Calculated properties

Formula; Symmetry; System; Functional; Remark; Result; measured
Si₃C₂Ge; I4̄m2; (100) face, 8.2 Å film; r²SCAN; doubtful: it includes the strain energy of another functional's geometry; surface energy 1.35 J/m²; -
Na₂Li₄CdCl₈; I4/mmm; -; SevenNet-0+D3(BJ) (machine-learned potential); doubtful: the cell and its end members may not have kept one structure; energy of mixing ΔE_mix (reference states: Na₆CdCl₈ and Li₆CdCl₈, both in space group Fm3̄m) 27.64 meV per atom; -
TaIrO₄; Pmn2₁; vanadium replacing Ta, 1 in 4; PBEsol; -; "unit cell dimension a 3.100 Å; unit cell dimension b 9.235 Å; lattice parameter c 4.602 Å; average distance from the dopant site to its 6 nearest neighbors 2.021 Å; relative change in mean atomic volume -1.864 %"; -
InGaBi₂; P4̄m2; Sn(Ga) defect, 12.5% Sn; LDA; doubtful: the k-mesh, or the interpolation on it, may be too coarse; density of electronic states g(E) within roughly 0.4 eV on either side of the Fermi level 0.367 states/eV per atom; -
Al₃Ag; Pm3̄m; -; PBE; -; "density of electronic states g(E) within roughly 0.4 eV on either side of the Fermi level 0.357 states/eV per atom; G_Hill 19.46 GPa; VRH-averaged elastic modulus E 54.11 GPa; polycrystalline Poisson's ratio ν (Hill average) 0.390; longitudinal wave velocity of the polycrystalline aggregate 4.834 km/s; shear sound speed (polycrystalline) 2.051 km/s"; -
Cu2Sb-type manganese aluminum germanide; -; (100) face, 9.6 Å film; r²SCAN; doubtful: it includes the strain energy of another functional's geometry; surface energy 1.34 J/m²; -
indium monoselenide; R3m; two-dimensional crystal, 3 layers; PBE+D3(BJ); -; "average nearest-neighbour interatomic distance 2.656 Å; separation of the outermost nuclei along the surface normal 21.97 Å; mean interlayer d-spacing 8.299 Å"; -
AgSe; F4̄3m; (110) face, 19.0 Å film; PW91; -; density of electronic states g(E) within roughly 0.2 eV on either side of the Fermi level 0.931 states/eV per atom; -
GeSi₅; P3m1; neutral Liᵢ defect, 24-atom cell; SCAN; -; "computed largest spacing between adjacent energy levels near the Fermi level 0.835 eV; computed electronic gap between occupied and empty levels 0.000 eV"; -
LaNi₂As₂; P4/nmm; (100) face, 6.3 Å film; PBEsol; -; density of electronic states g(E) within roughly 0.2 eV on either side of the Fermi level 0.632 states/eV per atom; -
GeSc₂Sb₂Te₇; P3m1; As(Te) defect (site 3 of 7), 1 in 21; PET-OMAD-S (machine-learned potential); doubtful: it includes the strain energy of another functional's geometry; substitution energy E_sub 1.25 eV; -
copper; -; -; PBEsol; -; volume per atom 11.3 A^3/atom; volume = 11.81 Å³/atom (diffraction)
In₃Al₃PAs₅; Pmm2; neutral As(In) defect (site 2 of 3), 24-atom cell; HSE06; -; "computed largest spacing between adjacent energy levels near the Fermi level 0.716 eV; computed electronic gap between occupied and empty levels 0.716 eV"; -
ThSb2; P4/nmm; (100) surface, 8.7 Å film; r²SCAN; -; surface energy 1.05 J/m²; -
WMoO₆; Pmn2₁; two-dimensional crystal, 3 layers; r2SCAN+rVV10; -; energy of cleavage 0.43 J/m²; -
In₅AlN₆; P3m1; Se(N) defect (site 1 of 6), 1 in 18; r²SCAN; -; substitution energy E_sub 0.75 eV; -
Ga₃AlSb₂As₂; P4̄m2; Zn(Al) defect, 1 in 4; MACE-MPA-0 (machine-learned potential); -; substitution energy E_sub 0.21 eV; -
SnGe₃; I4̄2d; -; GFN1-xTB (tight binding); doubtful: the cell and its end members may not have kept one structure; ΔE_mix vs. I41/amd Sn and I41/amd Ge -182.4 meV per atom; -
tantala; Cmmm; (010) face, 19.3 Å film; PBEsol; doubtful: it includes the strain energy of another functional's geometry; surface energy 0.71 J/m²; -
TiTaSi4; F222; (110) surface, 4.1 Å film; r²SCAN; -; "average nearest-neighbour interatomic distance 2.497 Å; slab thickness between the outermost nuclei 2.315 Å; minimum interatomic distance 2.452 Å"; -
rutile zinc difluoride; -; (110) face, 13.6 Å film; PBEsol+D3; -; surface energy 0.82 J/m²; -
WMoSe₄; Pmmn; two-dimensional crystal, 1 layer; HSE06; -; valence band maximum below the vacuum level 5.59 eV; -
GaAl5P6; P3m1; neutral Al vacancy (site 5 of 5), 36-atom cell; PBEsol; -; "average outward relaxation of the first-neighbor shell around the defect -0.178 Å; largest atomic shift in the host crystal 0.202 Å"; -
ZrTaB4; P6/mmm; Mo substituting for Zr, 1 in 4; PBEsol; -; density of electronic states g(E) within roughly 0.4 eV on either side of the Fermi level 0.279 states/eV per atom; -
CdZnO₂; P3m1; Al(Zn) defect (site 2 of 2), 1 in 8; PBE; -; substitution energy E_sub -3.27 eV; -
FeCu₄Al₅; P4/mmm; -; PBEsol; -; computed energy band gap 0.00 eV; -
Ti₄CN; I4̄m2; (100) face, 4.2 Å film; PBEsol; -; surface energy 2.05 J/m²; -
WMoN2; P-3m1; (10-10) surface, 4.9 Å film; PBE; -; electron work function 4.67 eV; -
AuIn2; Fm-3m; -; PET-OMat-S (machine-learned potential); -; volume per atom 24.5 A^3/atom; volume = 22.91 Å³/atom (diffraction)
Ge₂SSe; Pmc2₁; two-dimensional crystal, 3 layers; rev-vdW-DF2; -; energy of cleavage 0.48 J/m²; -
Ru₄CuAg₃; R3̄m; -; PBE; -; volume per atom 15.0 A^3/atom; -
Sc₃InN₄; C2/m; -; PET-OMat-S+D3(BJ) (machine-learned potential); -; volume per atom 11.6 A^3/atom; -